Calculated properties

Formula  Symmetry  Case  experiment  Method  Remark  Result
HfZr3O8  P-42m  -  -  PBEsol  without LO-TO splitting  highest zone-center phonon 707 cm-1
trigonal Ga$_2$Co$_6$Mn$_3$Ge  No. 164  -  -  MACE-MPA-0 (machine-learned potential)  -  volume 11.8 Å³/atom
orthorhombic Mn$_4$CaSrO$_8$  No. 71  -  -  PBE+U  -  volume 13.6 Å³/atom
orthorhombic Re$_2$ZrHfSi$_2$  No. 38  -  -  PBEsol  doubtful: it includes the strain energy of another functional's geometry  formation energy -0.84 eV/atom
orthorhombic NiCoGeSi  No. 31  (001)-plane biaxial strain: -2.4%  -  PBE  -  lattice constant a 3.170 Å; lattice constant b 5.195 Å; lattice constant c 6.022 Å; density 7.313 g/cm³; mean distance to the nearest neighbour 2.290 Å; strain normal to the (001) plane 2.454 %
tetragonal InSb (indium monoantimonide)  No. 129  -  -  r2SCAN+rVV10  doubtful  density of states at the Fermi level 0.260 states/eV per atom; mean Fermi velocity 6.867 10⁵ m/s
rhombohedral TaSiC$_2$  No. 160  under uniaxial strain of -0.8% in the [1$\bar{1}$00] direction  -  PBE  -  volume 12.4 Å³/atom
Cu2InAlO4  Imm2  -0.5% biaxial strain in the (100) plane  -  SevenNet-0+D3(BJ) (machine-learned potential)  -  volume 11.9 Å³/atom
Sc5InN6  Cmmm  -  -  PBEsol  -  lattice constant a 4.497 Å; lattice constant b 13.51 Å; lattice constant c 4.496 Å; density 5.151 g/cm³; mean distance to the nearest neighbour 2.218 Å; shortest distance from Sc to its first shell of neighbours 2.168 Å
trigonal Ca$_2$PH  No. 156  -  -  rSCAN  doubtful  hole mass (harmonic mean over directions) 1.677 m_e
trigonal Ga$_2$NP  No. 156  ε$_{biax}$ = -4.5% in the (0001) plane, all other strains zero  -  PET-OMat-S (machine-learned potential)  -  energy relative to the unstrained cell 50.58 meV/atom; mean in-plane stress, positive in tension -12.13 GPa
orthorhombic Ti$_2$CaPbO$_6$  No. 25  constrained to the BaCaTi$_2$O$_6$ lattice  -  PBE  -  theoretical smallest direct gap 2.241 eV
BaPbO3  Imma  started as C2/m  -  PBE  -  energy relative to the Imma structure 0.00 meV/atom
InGaSe2  P-3m1  -1.2% biaxial strain in the (0001) plane  -  PBE+D3(BJ)  -  lowest optical phonon at the zone centre (negative if imaginary) 16.52 cm⁻¹
CuAu-I ordered InGaAs2  P-4m2  -  -  PBE+D3(BJ)  -  volume 25.9 Å³/atom
Sn3N4  P31c  -  Sn3N4 (γ, spinel, Fd-3m): shear modulus 64 GPa (nanoindentation)  PBEsol  -  shear modulus (Hill average) 43.96 GPa; Young's modulus (Hill average) 117.3 GPa; elastic constant C11 178.8 GPa; elastic constant C12 90.38 GPa; elastic constant C13 84.54 GPa
tetragonal TiO$_2$ (titanium(IV) oxide)  No. 137  -  -  r2SCAN  doubtful: the cell is unstable against strain in DFT  elastic constant C11 308.4 GPa; elastic constant C12 346.6 GPa; elastic constant C13 72.23 GPa; elastic constant C33 191.1 GPa; elastic constant C44 -59.97 GPa
Ga7As6Sb  I-4m2  +0.8% biaxial strain in the (001) plane  -  GFN1-xTB (tight binding)  -  volume 25.0 Å³/atom
orthorhombic WSnS$_4$  No. 74  (001)-plane biaxial strain: +1%  -  PET-OMAD-S (machine-learned potential)  -  energy relative to the unstrained cell 1.013 meV/atom; mean in-plane stress, positive in tension 0.722 GPa
Zn2TiGeO6  R3  -  -  MACE-MPA-0+D3(BJ) (machine-learned potential)  -  bulk modulus 171 GPa
rhombohedral BiNa$_2$PO$_6$  No. 148  -  -  MACE-MPA-0 (machine-learned potential)  -  shear modulus (Hill average) 34.72 GPa; Young's modulus (Hill average) 90.38 GPa; Poisson's ratio (Hill average) 0.301; longitudinal speed of sound in a polycrystal 4.728 km/s; transverse speed of sound in a polycrystal 2.521 km/s; elastic Debye temperature 370.3 K
rocksalt zirconium(III) nitride  -  -  bulk modulus 248 GPa  BLYP  -  bulk modulus 230 GPa
Hg7SeSTe5  Cm, #8  +1.5% biaxial strain in the (001) plane  -  SCAN  -  volume 32.6 Å³/atom
rhombohedral NbLi$_2$PO$_6$  No. 146  constrained to the Li$_2$NbSbO$_6$ lattice  -  PBE0@PBE  -  theoretical smallest direct gap 5.128 eV